Simulation summary

* rhombohedral Sb<sub>2</sub>SSe<sub>2</sub> in R-3m, sheet, 2 layers: HSEsol computed minimum direct energy gap 0.685 eV [expt.: Sb2SSe2 (alloy, Pnma): band gap = 1.25 eV (nanostructure, optical absorption)]
* monoclinic CdAl<sub>4</sub>SbAs<sub>3</sub>Se in Pm: DFT (PBEsol) average volume per atom 25.0 Å^3/atom